DFT results

AM05 run on BaLa2O3 (P-3m1) finished: V/N = 17.9 Å³ per atom
SCAN run on LaYGaAl (Amm2) finished: V/N = 26.6 Å³ per atom
MACE-MPA-0 (machine-learned potential) run on Mo2Rh3Ag3 (Amm2) finished: modulus of rigidity (Hill average) = 45.51 GPa, E_Hill = 122.8 GPa, Poisson's ratio (Voigt–Reuss–Hill average) = 0.350, polycrystalline longitudinal elastic wave velocity v_l = 4.274 km s⁻¹, transverse sound velocity v_t of the polycrystalline aggregate = 2.055 km s⁻¹, Θ_D (elastic) = 273.7 K
HSE run on YCo₂P₂ (Fmmm) finished: DOS near E_F (about ±0.4 eV) = 0.219 states/eV per atom, spin polarization near the Fermi level = 6.27 %, maximum local spin moment = 1.035 μ_B
HSE run on AgGaSiSe₄ (I4̄) finished: computed minimum direct band gap = 2.905 eV
HSE12 run on LiCu₂BiS₄ (I4̄2m) (remark: without LO-TO splitting) finished: top zone-centre optical mode = 382 cm-1
DFT-LDA run on SbAsP₆ (R3) finished: V/N = 20.3 Å³ per atom
r2SCAN+SOC run on B19 VPt finished: V/N = 14.0 Å³ per atom [observed: VPt (P4/mmm): volume = 14.08 Å³/atom (diffraction)]
PET-OMat-S (machine-learned potential) run on Ga₄Se₂TeS₃ (P1) finished: transverse sound velocity v_t of the polycrystalline aggregate = 2.062 km s⁻¹, Θ_D (elastic) = 229.6 K
r²SCAN run on Al6WO12 (R-3), at 4 GPa finished: V/N = 8.9 Å³ per atom
r²SCAN run on In₃AlAs₂Sb₂ (Fmm2) (remark: doubtful: the gap is so narrow that the bands may be inverted) finished: electron band mass = 0.03 m_e
r²SCAN run on Ti5Mo3 (Cmmm) finished: mass per unit volume = 6.774 g/cm^3, average nearest-neighbor distance ⟨d_NN⟩ = 2.663 Å, a-axis length = 8.725 Å, cell parameter along the b axis = 9.346 Å, c-axis lattice parameter = 3.169 Å, Ti-site bond length averaged over the 8 nearest neighbours = 2.776 Å
rVV10 run on Ni₃Sn (I4/mmm) finished: DOS near E_F (about ±0.4 eV) = 0.898 states/eV per atom
AM05 run on SrZrF₆ (Fm3̄m) (remark: doubtful) finished: electron band mass = 3.29 m_e
r²SCAN run on Hf₃ZrGa₂C₂ (P3m1) finished: DOS near E_F (about ±0.2 eV) = 0.281 states/eV per atom
DFT-LDA run on K₂NbRuO₆ (P4/mmm) finished: DOS near E_F (about ±0.2 eV) = 0.397 states/eV per atom, maximum local spin moment = 0.000 μ_B
HSE run on B1 CdO, biaxially strained by +2.4% in the (001) plane (remark: doubtful) finished: computed minimum direct band gap = 2.083 eV [observed: unstrained CdO (Fm-3m): smallest direct gap = 2.2 eV]
GGA-PBEsol run on cubic Ca₂Sn (Fm3̄m), +2% uniaxial deformation along [001], cell otherwise fixed finished: strain-induced change in total energy = 2.715 meV/atom, uniaxial stress (tension positive) = 1.295 GPa
GGA-PBEsol run on AuCu₅Sn₂ (I4/mmm) finished: electrical resistivity at 300 K = 9.1 μΩ-cm
r²SCAN run on Hf₅Ta₃V₄ (I4mm) finished: DOS near E_F (about ±0.4 eV) = 1.229 states/eV per atom, highest zone-center phonon frequency of the computed cell = 271.9 cm-1, enthalpy of mixing ΔH_mix from the P4/nmm end members Ta₂V and Hf₂V = 59.30 meV/atom
GLLB-SC run on rutile GeO₂, uniaxial [110] strain of +0.8% finished: computed minimum direct band gap = 3.520 eV [observed: unstrained GeO2 (rutile, P42/mnm): band gap = 4.68 eV (10 K, optical absorption)]
PET-MAD-S 1.6 (machine-learned potential) run on Ba₂Cu₂STeSe (Cm), biaxially strained by +2% in the (001) plane finished: lowest ω_opt(Γ) (< 0 if imaginary) = 43.39 cm-1
PET-OMat-S (machine-learned potential) run on Fe₃Al₂Si (P3̄m1) finished: bulk modulus K = 186 GPa
DFT-LDA run on Na3LiH4 (Pm-3m) (remark: doubtful: the cell and its end members may not have kept one structure) finished: enthalpy of mixing ΔH_mix from the Fm3̄m end members LiH and NaH = 42.68 meV/atom